DFT results

According to r2SCAN+D4, blue bronze K3Mo10O30 has a net spin moment of 0.00 μB/atom.
According to r²SCAN, CoPS3 [C2/m] (remark: in its own antiferromagnetic order) has a net spin moment of 0.00 μB/atom.
According to HSE06+D3, Gd5Si3 [P63/mcm, hexagonal] has a net spin moment of 4.75 μB/atom.
At the BEEF-vdW level, tetragonal CeC2 [I4/mmm] (remark: in its own antiferromagnetic order) shows a net spin moment of 0.00 μB/atom.
When EuB6 (Pm-3m) is measured, the net moment is 1 μB/atom. According to RPBE, EuB6 [Pm-3m] has a net spin moment of 0.98 μB/atom.
According to DFT-LDA, Cr2SiO4 [Fddd, orthorhombic] (remark: it relaxed far from the starting structure; in its own antiferromagnetic order) has a net spin moment of 0.00 μB/atom.
According to revPBE, Fe3Al2Si4 [Cmcm, orthorhombic] has a net spin moment of 0.00 μB/atom.
According to B3LYP, GaMo4S8 [F-43m] has a net spin moment of 0.08 μB/atom.
At the BLYP level, Ce3Al [P63/mmc] shows a net spin moment of 0.63 μB/atom.
According to PBE+U, MnGeO3 [Pbca] (remark: in its own antiferromagnetic order) has a net spin moment of 0.00 μB/atom.
According to SCAN, O3-LiVO2 (remark: in its own antiferromagnetic order) has a net spin moment of 0.00 μB/atom.
At the RPBE level, La3Si2 [P4/mbm, tetragonal] shows a net spin moment of 0.00 μB/atom.
As measured, CuAs2O4 (P42/mbc) has a net moment of 0.15 μB/atom (at 1.85 K, by SQUID magnetometry, on randomly oriented crystals). At the optB88-vdW level, CuAs2O4 [P42/mbc] shows a net spin moment of 0.14 μB/atom.
According to SCAN, pyrochlore Yb2Ti2O7 has a net spin moment of 0.18 μB/atom.
According to vdW-DF3-opt2, WTe2 [Pmn21] has a net spin moment of 0.00 μB/atom.
As measured, SmRh2 (Fd-3m) has a saturation moment per atom of 0.177 μB (cubic Laves). According to revTPSS, SmRh2 [Fd-3m, cubic] (remark: 4f moments left out) has a net spin moment of 0.00 μB/atom.
According to vdW-DF3-opt2, ThSi2-type USi2 (remark: in its own antiferromagnetic order) has a net spin moment of 0.00 μB/atom.
According to BLYP, Zr5Ge3 [P63/mcm, hexagonal] has a net spin moment of 0.00 μB/atom.
In experiments on Sc3In (P63/mmc), the saturation moment per atom is 0.0413 μB. At the r2SCAN+D3 level, Ni3Sn-type Sc3In shows a net spin moment of 0.47 μB/atom.
Measurements on Dy (P63/mmc) find a saturation moment per atom of 10.2 μB (extrapolated to 0 K). According to vdW-DF-cx, hcp Dy (remark: 4f moments left out) has a net spin moment of 0.00 μB/atom.
According to vdW-DF-cx, EuVO4 [I41/amd] has a net spin moment of 1.00 μB/atom.
At the r2SCAN0 level, Ba2Cu3O4Cl2 [I4/mmm] shows a net spin moment of 0.09 μB/atom.
At the vdW-DF-cx level, AlV4S8 [F-43m, cubic] shows a net spin moment of 0.05 μB/atom.
At the PBE+D3 level, θ-Fe4Al13 shows a net spin moment of 0.00 μB/atom.